Simulation summary

CuPbSiP3 in Cm; r2SCAN; theoretical density: 5.204 g/cm^3; average nearest-neighbor distance ⟨dNN⟩: 2.317 Å; lattice parameter a: 6.785 Å; b: 11.59 Å; cell length c: 6.807 Å; β (conventional cell): 110.9 degrees
NaAsF4 in Pmn21; PBEsol; theoretical density: 3.963 g/cm^3; average nearest-neighbor distance ⟨dNN⟩: 2.074 Å; lattice parameter a: 3.498 Å; b: 5.657 Å; cell length c: 7.365 Å; mean bond length between the Na site and its 9 nearest neighbours: 2.501 Å
NiPdFe in Cmcm; PBEsol; theoretical density: 10.02 g/cm^3; average nearest-neighbor distance ⟨dNN⟩: 2.501 Å; lattice parameter a: 3.697 Å; b: 10.61 Å; cell length c: 3.734 Å; minimum distance from Pd to any other atom: 2.598 Å
CuGeSe2 in R-3m; r2SCAN; theoretical density: 6.440 g/cm^3; average nearest-neighbor distance ⟨dNN⟩: 2.641 Å; lattice parameter a: 3.771 Å; cell length c: 36.95 Å; mean bond length between the Cu site and its 6 nearest neighbours: 2.619 Å
CoMoNb in P1; PBEsol; theoretical density: 9.544 g/cm^3; average nearest-neighbor distance ⟨dNN⟩: 2.491 Å; lattice parameter a: 5.269 Å; b: 5.646 Å; cell length c: 6.227 Å
NaRbLa2O4 in P-6m2; PBEsol; theoretical density: 5.252 g/cm^3; average nearest-neighbor distance ⟨dNN⟩: 2.528 Å; lattice parameter a: 3.667 Å; cell length c: 12.23 Å; mean bond length between the Na site and its 6 nearest neighbours: 2.693 Å
Hg2MgTe3 in P-3m1; r2SCAN; theoretical density: 8.014 g/cm^3; average nearest-neighbor distance ⟨dNN⟩: 3.006 Å; lattice parameter a: 4.289 Å; cell length c: 10.51 Å; mean bond length between the Mg site and its 6 nearest neighbours: 2.981 Å
RbBe4As3 in P4/mmm; PBEsol; theoretical density: 4.080 g/cm^3; average nearest-neighbor distance ⟨dNN⟩: 2.424 Å; lattice parameter a: 3.760 Å; cell length c: 9.970 Å; mean bond length between the Rb site and its 20 nearest neighbours: 3.752 Å
HgCdBeTe3 in P3m1; r2SCAN; theoretical density: 6.279 g/cm^3; average nearest-neighbor distance ⟨dNN⟩: 2.644 Å; lattice parameter a: 4.429 Å; cell length c: 10.97 Å; mean first-shell distance ⟨R⟩ for the Te site: 2.706 Å
Zr2NbTe3SSe2 in Cm; r2SCAN+D3(BJ); theoretical density: 5.883 g/cm^3; average nearest-neighbor distance ⟨dNN⟩: 2.673 Å; lattice parameter a: 14.39 Å; b: 3.747 Å; β (conventional cell): 109.8 degrees; mean bond length between the Zr site and its 6 nearest neighbours: 2.790 Å
Ir2Co4TaTi in Pmm2; PBEsol; theoretical density: 14.18 g/cm^3; average nearest-neighbor distance ⟨dNN⟩: 2.540 Å; lattice parameter a: 3.701 Å; b: 3.713 Å; cell length c: 7.232 Å; mean bond length between the Ir site and its 12 nearest neighbours: 2.633 Å
AuV3N in Pm-3m; PBEsol; theoretical density: 10.00 g/cm^3; average nearest-neighbor distance ⟨dNN⟩: 2.124 Å; lattice parameter a: 3.923 Å; mean bond length between the V site and its 2 nearest neighbours: 1.962 Å [expt.: a = 3.962 Å]